PET-OMat-S (machine-learned potential) run on orthorhombic In3GaAs2Sb2 (Amm2), (010) in-plane biaxial strain of +1% finished: energy relative to the unstrained cell = 1.682 meV/atom, mean in-plane stress, positive in tension = 0.856 GPa
DFT-PBEsol run on alpha-B2O3 (P3121), started as P31 finished: static dielectric constant = 5.6; vs experimental value: B2O3 (amorphous): static permittivity = 3.2 (trace sodium oxide impurity)
DFT-r2SCAN run on tetragonal VPd5Si (P4/mmm) finished: transverse speed of sound in a polycrystal = 2.803 km/s, elastic Debye temperature = 379.9 K
DFT-r2SCAN run on trigonal CsLiZrF6 (P312), (0001) in-plane biaxial strain of +1.5% finished: volume = 18.8 Å³ per atom
BEEF-vdW run on trigonal Sn2PtTe6 (P-3m1) finished: formation energy = -0.19 eV per atom
MGGAC run on rhombohedral ordered LaP0.8Sb0.2 (R-3m) finished: density of states within about 0.2 eV of the Fermi level = 0.108 states/eV per atom
DFT-r2SCAN run on rhombohedral Sn4Ge5Si5 (R3m), (0001) in-plane biaxial strain of -1% finished: volume = 24.7 Å³ per atom
DFT-PBEsol run on hexagonal InGaO3 (P61), -2% uniaxial strain parallel to [0001] finished: calculated band gap = 2.03 eV; vs experimental value: unstrained InGaO3 (β-Ga2O3 type, C2/m): band gap = 3.3 eV (approximate)
SevenNet-0 (machine-learned potential) run on monoclinic Li2SnTe3 (Cm), ordered Cm structure finished: formation energy = -0.55 eV per atom
SevenNet-l3i5+D3(BJ) (machine-learned potential) run on monoclinic carbon dioxide (CO2) (C2/c), under 6 GPa finished: volume = 10.8 Å³ per atom; vs experimental value: CO2 (Pa-3) at ambient pressure: volume = 14.82 Å³/atom (150 K, diffraction)
LAK run on Rh4CuAl5 (P4/mmm), +2.4% biaxial strain in the (001) plane, other dimensions held finished: calculated band gap = 0.00 eV
DFT (LDA) run on In3Ga4P6As (R3m) finished: calculated band gap = 0.58 eV